DFT results

Compound  Symmetry  System  Theory  Remark  Result  lab value
Mo12Pt2AgAl  P2/m  -2% biaxial strain in the (010) plane  DFT (PBE)  -  longest distance from Al to its first shell of neighbours 2.809 Å; strain normal to the (010) plane 1.305 %  -
Li3AsO4  Pmn21  +1.5% biaxial strain in the (001) plane  DFT (PBE)  -  volume 11 Å³ per atom  -
AuCu3Sn4  P2/m  +1.5% biaxial strain in the (001) plane  DFT (PBEsol)  -  longest distance from Au to its first shell of neighbours 2.819 Å; strain normal to the (001) plane -1.783 %  -
Ga4 Ni3 Pt1  R3  biaxial ε$_∥$ = +0.5%, (0001) plane  DFT (PBE)  -  strain normal to the (0001) plane -0.512 %  -
As1 B2 N1  P3m1  -  PET-OMat-S (machine-learned potential)  -  energy of formation 0.2 eV per atom  -
Mo1 Se6 Te2 W3  P3m1  +1.5% equibiaxial strain in (0001), other strain components zero  rev-vdW-DF2  doubtful  mean electron mass 0.59 electron masses  -
MgZn4S5  R3m  +1.5% biaxial strain in the (0001) plane  DFT (PBE)  -  static permittivity 9  -
Pd1 Pt1 Si1 V1  Pmc2$_1$  -  DFT (PBEsol)  -  net moment 0.3 μB per atom  -
Al1 Ga2 In2 P5  R3m  -  PBE+D3(BJ)  -  theoretical smallest direct gap 0.850 eV  -
ordered Ge$_{0.75}$Si$_{0.25}$  R$\bar{3}$m  +1.5% [11$\bar{2}$0]/[1$\bar{1}$00] shear strain  DFT (PBE)  -  mean distance to the nearest neighbour 2.431 Å; shortest distance from Ge to its first shell of neighbours 2.439 Å; longest distance from Ge to its first shell of neighbours 2.492 Å  -
I6 Rb2 W1  Fm$\bar{3}$m  -  PET-OMat-S (machine-learned potential)  -  energy of formation -0.8 eV per atom  -
B1 indium arsenide  -  -  PET-MAD-S 1.6 (machine-learned potential)  -  longitudinal speed of sound in a polycrystal 3.848 km/s; transverse speed of sound in a polycrystal 2.098 km/s; elastic Debye temperature 245.1 K  InAs (F-43m): longitudinal speed of sound 4.28 km/s, transverse speed of sound 2.35 km/s; InAs (sphalerite, F-43m): Debye temperature 249 K (0 K)
delafossite ScCuO2  R-3m  -  PBE+U  -  mean electron mass 0.67 electron masses  -
S1 Se1 W1  P$\bar{6}$m2  biaxial ε$_∥$ = -2%, (0001) plane  SCAN  -  mean electron mass 0.41 electron masses  -
Sc3In2Al3N8  C2/m  -  PET-OMat-S (machine-learned potential)  -  energy of formation -1.0 eV per atom  -
W2Mo2S5Se3  Pm  -2.4% uniaxial strain along [100]  PBE+D3(BJ)  -  hole mass (harmonic mean over directions) 0.846 m_e; energy relative to the unstrained cell 7.339 meV/atom; uniaxial stress, positive in tension -5.321 GPa  -
cubic perovskite CsHgF$_3$  -  -  DFT (PBEsol)  -  volume 19 Å³ per atom  volume 19.09 Å³/atom (diffraction)
Na4Br3Cl  Pm-3m  +1% biaxial strain in the (001) plane  DFT-LDA  -  hole mass (harmonic mean over directions) 0.921 m_e; energy relative to the unstrained cell 0.810 meV/atom; mean in-plane stress, positive in tension 0.625 GPa  -
L12 ZrIr$_3$  -  -  SCAN  -  density of states within about 0.2 eV of the Fermi level 0.615 states/eV per atom; mean Fermi velocity 5.444 10⁵ m/s  -
O5 V1 W1  I4mm  lattice fixed to that of HfWO$_5$  DFT (PBEsol)  -  net moment 0.1 μB per atom  -
Ga2SbAs  P3m1  +1% biaxial strain in the (0001) plane  PET-MAD-S 1.6 (machine-learned potential)  -  volume 26 Å³ per atom  -
YPtSb  F-43m  -  SevenNet-l3i5+D3(BJ) (machine-learned potential)  -  longitudinal speed of sound in a polycrystal 4.102 km/s; transverse speed of sound in a polycrystal 2.052 km/s; elastic Debye temperature 239.6 K  longitudinal speed of sound 4.409 km/s (polycrystal, 92.4% dense, ultrasonic pulse echo), transverse speed of sound 2.512 km/s (polycrystal, 92.4% dense, ultrasonic pulse echo), Debye temperature 283 K (polycrystal, 92.4% dense, from elastic constants, from ultrasonic pulse-echo speeds of sound)
Mg5ZnS6  Cmmm  -  DFT (PBEsol)  -  volume 17 Å³ per atom  -
H2TeO3  P1  -  GW (G0W0 from PBE)  -  theoretical smallest direct gap 5.519 eV  -